Sc2PbS4 in Pnma by PBE → calculated direct band gap 1.767 eV
HfSnS2Se2, sheet, uniaxial strain of -3% in the sheet plane, transverse to the shortest primitive vector by HSE06 → calculated direct band gap 1.017 eV
MgSnO2 in P4mm, at 2 GPa by r2SCAN+rVV10 → calculated direct band gap 2.138 eV
SnGe3Si2N8 in Pm, +1.5% axial strain in the [100] direction by PBE → calculated direct band gap 1.931 eV
ZnSiO3 in Imm2 by r2SCAN → calculated direct band gap 3.257 eV
Sb2Te3 (antimony(III) telluride), sheet by LDA → calculated direct band gap 0.866 eV
Hf2ZrTiO8 in Cm, at 8 GPa by HSE06 → calculated direct band gap 4.764 eV
KO3Br in R3m, -1% biaxial strain in the (0001) plane by GLLB-SC → calculated direct band gap 6.087 eV
Te2MoO9 in Cmmm by PBEsol → calculated direct band gap 1.605 eV
Pb2SnTiO6 in P4mm by HSEsol → calculated direct band gap 3.436 eV
ZrTiO4 (zirconium titanate) in P-4m2, at 4 GPa by HSE06 → calculated direct band gap 4.053 eV [observed: ZrTiO4 (alloy, Pbcn) at ambient pressure: band gap 3.65 eV (diffuse reflectance at room temperature)]
CdZn5O6 in P3m1 by PBEsol → calculated direct band gap 0.251 eV